Calculated properties

vdW-DF-C09 gives HfPtO4 [I41md] a mh* (harmonic average over directions) of 1.511 m₀. rev-vdW-DF2 predicts that ordered Sb2Se2Te0.5S0.5 [#10] (-1.5% biaxial strain in the (001) plane) (remark: without LO-TO splitting) has a highest optical phonon frequency at Γ of 202 cm^-1. PET-OMAD-S+D3(BJ) (machine-learned potential) gives Mo3S3Se2Te [#156] a formation enthalpy of -0.80 eV/atom. r2SCAN meta-GGA gives In2TiF6 [#12] (remark: doubtful: it relaxed to a cell whose proportions differ from the given one's by over 8%) a formation enthalpy of -2.90 eV/atom. MS-B86bl gives BaSrMg [#216] an atomic volume of 54.9 Å^3/atom. PET-OMat-S+D3(BJ) (machine-learned potential) gives Mg4BiAsN6 [#8] (remark: without LO-TO splitting) a highest optical phonon frequency at Γ of 760 cm^-1. HSE06 hybrid DFT predicts that YGdAl4 [#216] (remark: without LO-TO splitting) has a highest optical phonon frequency at Γ of 382 cm^-1. DFT (PBEsol) gives Al3PSb2 [I-4m2] (-3% biaxial strain in the (001) plane) an atomic volume of 25.1 Å^3/atom. HSE06 hybrid DFT predicts that CsH2P [Cm] has a calculated Eg^dir of 2.959 eV. HSE06 hybrid DFT gives Ta2Zr5 [#139] an atomic volume of 21.9 Å^3/atom. vdW-DF3-opt1 predicts that ordered In0.5Ga0.5S0.5Se0.5 [#160] has a mh* (harmonic average over directions) of 0.259 m₀. DFT (PBEsol) gives Y3Ru2In [P4/mmm] a bulk modulus K of 92 GPa. HSE06 hybrid DFT predicts that Hf2Zr2As [#164] has an elastic stiffness c33 of 170.6 GPa, an elastic stiffness c44 of 45.29 GPa, a Poisson's ratio νH in the Hill approximation of 0.310, a polycrystalline longitudinal sound velocity of 4.217 km s⁻¹, a shear sound speed (polycrystalline) of 2.212 km s⁻¹ and a Debye temperature ΘD from the average sound velocity of 261.8 K. r²SCAN+rVV10 predicts that L12 TaRh3 (+2.4% uniaxial strain along [001], other dimensions held) has an electronic density of states near the Fermi level (within about 0.2 eV) of 0.504 states/eV per atom, an average vF of 5.404 10⁵ m/s, an elastic strain energy of 11.26 meV/atom and a uniaxial stress (+ tensile, − compressive) of 10.38 GPa. PET-OMAD-S+D3(BJ) (machine-learned potential) predicts that AuAlI4 [#82] has an elastic stiffness c44 of 14.63 GPa, a Poisson's ratio νH in the Hill approximation of 0.271, a polycrystalline longitudinal sound velocity of 2.243 km s⁻¹, a shear sound speed (polycrystalline) of 1.257 km s⁻¹ and a Debye temperature ΘD from the average sound velocity of 129.2 K. r²SCAN+SOC predicts that ZrTiPt [#129] has a calculated bandgap energy of 0.00 eV. DFT (PBEsol) predicts that Mg3PtZn2 [#123] (on the lattice of Mg3PtAu2) has a ρ0 × λ (∥ c) of 10.44 10⁻¹⁶ Ω m². vdW-DF3-opt2 gives K2AgSbO4 [#82] (-2% biaxial strain in the (001) plane) an elastic strain energy of 3.228 meV/atom and an average in-plane stress (tensile positive) of -1.244 GPa. PET-MAD-S 1.6 (machine-learned potential) predicts that ScAlN2 [R3m] (+1% uniaxial strain along [0001]) has an elastic strain energy of 1.083 meV/atom and a uniaxial stress (+ tensile, − compressive) of 2.949 GPa. HSE06 hybrid DFT gives WTiAl10 [#149] an atomic volume of 15.6 Å^3/atom. PET-OMat-S (machine-learned potential) predicts that Hf2PtNiGe2 [#115] has a min. optical phonon freq. at Γ (imag. as negative) of 103.5 cm^-1, a mean κ_lat (T = 300 K) of 9.652 W/mK, a lattice thermal conductivity perpendicular to the c axis at 300 K of 10.15 W/mK, a lattice thermal conductivity parallel to c (300 K) of 8.649 W/mK and an isotropic average of the lattice thermal conductivity tensor at 300 K in the absence of isotopic disorder of 9.856 W/mK. SevenNet-0 (machine-learned potential) gives SrAl2O4 [#11] a formation enthalpy of -3.02 eV/atom. Experiment gives SrAl2O4 (P21) a formation enthalpy of -554.98 kcal/mol (298 K). r2SCAN meta-GGA predicts that Ti3W3Au2 [#155] has an electronic density of states near the Fermi level (within about 0.2 eV) of 0.902 states/eV per atom. HSEsol predicts that TeO3 [#167] (at 2 GPa) has a calculated Eg^dir of 3.002 eV. r²SCAN+D3(BJ) gives SnZr3SeTe7 [#6] a formation enthalpy of -0.87 eV/atom. HSE06 hybrid DFT predicts that ScGa3Al2N6 [#115] has a calculated Eg^dir of 3.794 eV. DFT (PBEsol) gives InAl4N2As3 [#160] an electronic density of states near the Fermi level (within about 0.2 eV) of 0.094 states/eV per atom. optB88-vdW gives Fe3Ni4Ga [P4/mmm] a magnetic moment of 1.22 μB per atom. DFT (PBEsol) gives Cd4HgSe5 [R3m] (at 8 GPa) a calculated bandgap energy of 0.21 eV. SevenNet-l3i5 (machine-learned potential) predicts that Rh2In2Sn [#164] (-1.5% biaxial strain in the (0001) plane) (remark: without LO-TO splitting) has a highest optical phonon frequency at Γ of 157 cm^-1. r2SCAN meta-GGA gives BaSi2 [P6/mmm] (+1% uniaxial strain along [11-20]) an atomic volume of 25.1 Å^3/atom. In the lab, unstrained BaSi2 (P6/mmm) shows a volume of 26.87 Å³/atom (diffraction). DFT (PBEsol) predicts that NaHgI3 [C2/m] has a formation enthalpy of -0.84 eV/atom.